CInNbZr [P$\bar{3}$m1, #164] by r²SCAN -> calculated bandgap energy 0.0 eV
MoSSe [Pm, #6] by HSE06 -> calculated bandgap energy 1.2 eV; vs experimental value: MoSSe (P3m1): optical gap = 1.68 eV (film, 1 layer, photoluminescence)
Ir$_{4}$Mn [C2/m, #12] by GGA-PBEsol -> calculated bandgap energy 0.0 eV
YRu [P63/mmc] by rev-vdW-DF2+SOC -> calculated bandgap energy 0.0 eV
ordered Zr$_{2}$Te$_{2.5}$S$_{0.5}$ [C2/m, #12] by LDA -> calculated bandgap energy 0.0 eV
Ni12AlSi3 [P4/mmm] by HSE06 -> calculated bandgap energy 0.0 eV
In$_{2}$Pd [I4/mcm, #140] by BLYP -> calculated bandgap energy 0.0 eV
Au$_{3}$BiTe$_{4}$ [I4/mmm, #139] by r²SCAN -> calculated bandgap energy 0.0 eV
AgCNSe [Pnnm, #58], +1.2% equibiaxial strain in (010) by GGA-PBEsol -> calculated bandgap energy 1.7 eV
FeSi$_{3}$Zr$_{2}$ [P6$_{3}$/mmc, #194] by HISS -> calculated bandgap energy 0.0 eV
cadmium metagermanate [R$\bar{3}$c, #167] by r2SCAN+D3(BJ) -> calculated bandgap energy 1.7 eV
H$_{2}$PbS$_{2}$ [P$\bar{3}$m1, #164] by HSE06 -> calculated bandgap energy 1.9 eV
Cl$_{6}$Na$_{2}$Os [R$\bar{3}$, #148], -0.5% equibiaxial strain in (0001) by rVV10 (remark: doubtful) -> calculated bandgap energy 0.0 eV
Hf$_{3}$S$_{5}$Se$_{5}$Ti$_{2}$ [Cm, #8], ε$_{biax}$ = -3% in the (010) plane, all other strains zero by HSE06+D3(BJ) -> calculated bandgap energy 0.4 eV
HfMoS$_{6}$Sn [P3m1, #156], under an applied pressure of 2 GPa by HISS -> calculated bandgap energy 0.0 eV
Al$_{4}$CoNb$_{2}$ [Cm, #8], ferromagnetic by GGA-PBEsol -> calculated bandgap energy 0.0 eV